Simulation summary

- hexagonal Ba₃CrS₅ (0001) in P6₃/mcm: r2SCAN surface energy 0.65 J/m2
- orthorhombic Se₄SnZr in Imm2, temperature: 600, bands: hse06, carriers: holes, doping: 19: AMSET without the carriers' screening of phonons (r²SCAN's bands fitted to HSE06's, with spin-orbit coupling) mobility of holes at 600 K by AMSET 12 cm²/(V s), mobility of holes at 600 K by AMSET along the second-best axis 15 cm²/(V s), share of polar phonons in the pure crystal's scattering of holes at 600 K 92 %, rate at which polar phonons scatter holes in the pure crystal at 600 K 206.2 per ps, mobility with 10¹⁹ holes per cm³ at 600 K by AMSET 11 cm²/(V s), conductivity with 10¹⁹ holes per cm³ at 600 K by AMSET 17 S/cm
- HfSnO4 in P2/c: r²SCANh (remark: without LO-TO splitting) highest zone-center phonon 775 cm-1
- orthorhombic AgInTi₄ in Cmmm: r2SCAN phonon-limited resistivity at 300 K along the best direction in r2SCAN, with any correction for spin-orbit coupling 34.04 μΩ cm
- tetragonal Nb₂O₆SrTi₂ in P4/mmm: r2SCAN shear modulus 103 GPa, Young's modulus 264 GPa
- triclinic BiHg₈ (112̄) in P1̄: r²SCAN+rVV10 work function 4.23 eV
- cubic Rh₂Y in Fd3̄m: r2SCAN calculated band gap 0.00 eV
- tetragonal InMn₇N₂ in P4/mmm: r2SCAN density 6.72 g/cm³, energy above competing phases 1 meV/atom, cohesive energy 3.78 eV/atom, states at Fermi level 0.53 per eV per atom
- tetragonal MgO₄V₂ in I4₁/a: r²SCAN+U largest atomic moment 1.51 μB, magnetisation 0.00 T, lead of parallel spins over the best other order -24 meV per magnetic atom [experimental value: MgO4V2 (tetragonally distorted spinel, I-4m2): ordered moment 0.47 μB (for V, neutron diffraction)]
- Hf3Zr in P63/mmc, (11-22) surface: r2SCAN surface energy 2.15 J/m2
- stannite-type Cu₂MgS₄Sn: r2SCAN formation energy -0.73 eV/atom
- tetragonal AuTl₈ (301) in I4/mmm: r2SCAN work function 3.58 eV